vdW-DF-C09 run on Sr2Sb2O7 (space group Imma), neutral Sb vacancy (site 1 of 2), 44-atom cell (remark: doubtful) finished: calculated widest DOS gap near the Fermi level EF = 1.225 eV [experiment: undoped Sr2Sb2O7 (orthorhombic, Imma): band gap = 4.3 eV (powder, UV-vis diffuse reflectance)]
r2SCAN meta-GGA run on 1T-NbTe₂, sheet, 1 layer finished: workfunction = 4.71 eV